Calculated properties

ZrTe (P4/nmm) by rVV10 -> V/N 26.3 Å³ per atom; vs experiment: ZrTe (P-6m2): volume = 23.68 Å³/atom (diffraction)
orthorhombic RuCoAl (Cmcm, #63), (001) plane strained biaxially by +0.8% by HSE12 -> V/N 13.4 Å³ per atom
Ta2Zr2GeSi (P4mm) by optB88-vdW -> V/N 18.2 Å³ per atom
tetragonal Ti4MoCu3 (P4/mmm, #123) by EAM (force field) -> V/N 15.2 Å³ per atom
cubic K2BiRuO6 (Fm-3m, #225) by PBEsol -> V/N 14.6 Å³ per atom
orthorhombic cesium tetrafluoroaurate (Immm, #71) by r2SCAN -> V/N 18.9 Å³ per atom
CdIn2GeSb3As (Cm) by PBEsol -> V/N 31.1 Å³ per atom
trigonal LiLaSTe (P3m1, #156) by rSCAN -> V/N 29.7 Å³ per atom
tetragonal SrAl2Se4 (I422, #97) by PBEsol -> V/N 26.0 Å³ per atom
ZrCuAg2 (I-4m2) by PBEsol -> V/N 16.5 Å³ per atom
cubic calcium fluorosilicate (Fm-3m, #225) by r2SCAN -> V/N 15.2 Å³ per atom
rhombohedral BaPdNiSi (R3m, #160) by r2SCAN+rVV10 -> V/N 20.9 Å³ per atom